Calculated properties

HgZn$_6$BeTe$_8$ [P-42m]
functional: r2SCAN
V/N: 28.5 Å³/atom

Hf$_2$WC$_3$ [P6$_3$/mmc]
functional: r2SCAN
V/N: 11.6 Å³/atom

orthorhombic caustic soda
functional: r2SCAN+rVV10
V/N: 10.2 Å³/atom
measured: NaOH (P21/m): volume = 10.98 Å³/atom (diffraction)

magnesium telluride [Pnnm]
functional: r2SCAN
V/N: 34.8 Å³/atom
measured: MgTe (P63mc): volume = 32.42 Å³/atom (diffraction)